First-principles data

hexagonal Al₃RhTa₂ (#194) by WC => DOS within ~0.4 eV of EF 0.579 states/eV per atom
orthorhombic Lu₃C (#71), lattice parameters set to Y₃C values by r2SCAN meta-GGA => computed band-gap energy 0.0 eV
monoclinic Nb₆C₂ON₃ (#8), biaxial ε∥ = -1.2%, (001) plane by DFT (PBEsol) => lowest zone-centre optic mode frequency (negative when imaginary) 184.8 cm-1
rhombohedral In₄ZnP₄Se (#160) by RS-DDH+SOC => computed band-gap energy 1.2 eV
monoclinic MgSbO₂F (#11), +2% [001] uniaxial strain by r2SCAN+rVV10 => longest Mg–neighbour distance in the first coordination sphere 2.182 Å, mean transverse strain ε_trans -0.784 %
cubic PtCa₄ (#221) by DFT (PBEsol) (remark: without LO-TO splitting) => maximum zone-center phonon frequency (no LO-TO splitting) 220 cm-1
orthorhombic SnCl₃Br (#31), at p = 3 GPa by r2SCAN+D3(BJ) => lowest zone-centre optic mode frequency (negative when imaginary) 42.97 cm-1
ilmenite NiTiO3 (R-3), -0.5% uniaxial strain along [0001] by DFT (PBEsol) (remark: not the ground state) => max. atomic spin moment ms 1.504 Bohr magnetons, strain energy per atom 0.158 meV/atom, uniaxial normal stress (compression negative) -1.027 GPa [observed: unstrained NiTiO3 (R-3): ordered moment 2.3 μB (for Ni, neutron diffraction)]
Y2RuSi (Amm2) by DFT (PBEsol) => cell volume per atom 21 Å^3/atom
orthorhombic Si₂CN₄ (#41), sheared by +1.5% between the [001] and [100] axes by GFN1-xTB (tight binding) => strain energy per atom 0.553 meV/atom, σ_shear 0.825 GPa
orthorhombic AlGaScN₃ (#44), at p = 2.5 GPa by r2SCAN meta-GGA => lowest zone-centre optic mode frequency (negative when imaginary) 162.2 cm-1, direction-averaged lattice contribution to the thermal conductivity at room temperature 8.065 W/m·K, average κL at room temperature (isotopically pure) 8.081 W/m·K
monoclinic Sn₄AuCuPd₄ (#12) by r2SCAN meta-GGA => ΔHf -0.3 eV atom⁻¹
tetragonal ordered InAs₀.₆Sb₀.₄ (#119) by HSE06 hybrid DFT => computed minimum direct band gap 0.163 eV [observed: InAs0.6Sb0.4 (random alloy without CuPt ordering, F-43m): band gap 0.12 eV (film, 13 K, photoluminescence)]
cubic BiNiLa (#216), sheared by +1.2% between the [001] and [110] axes by HISS+SOC (remark: without LO-TO splitting) => maximum zone-center phonon frequency (no LO-TO splitting) 141 cm-1
Lu3HfPd4 (Cm), -0.8% uniaxial strain along [001] by MGGAC => DOS within ~0.2 eV of EF 0.538 states/eV per atom
trigonal ordered Si₀.₅Ge₀.₂₅Sn₀.₂₅ (#156), biaxial ε∥ = -1%, (10-10) plane by DFT (PBEsol) => strain energy per atom 2.059 meV/atom, average in-plane normal stress (+ tensile, − compressive) -1.396 GPa